Calculated properties

When Zr2MoC2N (P-3m1, #164) is calculated with DFT-r2SCAN, the computed bandgap energy is 0.0 eV. When chalcopyrite silver aluminum telluride (+0.8% uniaxial strain parallel to [110]) is calculated with WC, the computed minimum direct band gap is 1.034 eV. Experiment gives unstrained AgAlTe2 (I-42d) a band gap of 2.3 eV. We ran DFT (LDA) on ordered Sc2Se1.5S0.5Te (C2, #5) (remark: doubtful: the gap is so narrow that the bands may be inverted) and found that its hole eff. mass (directional harmonic avg.) is 0.204 m_0. We ran DFT-HSE06 on TlRbSe (F-43m, #216) and found that its volume is 40 Å3/atom.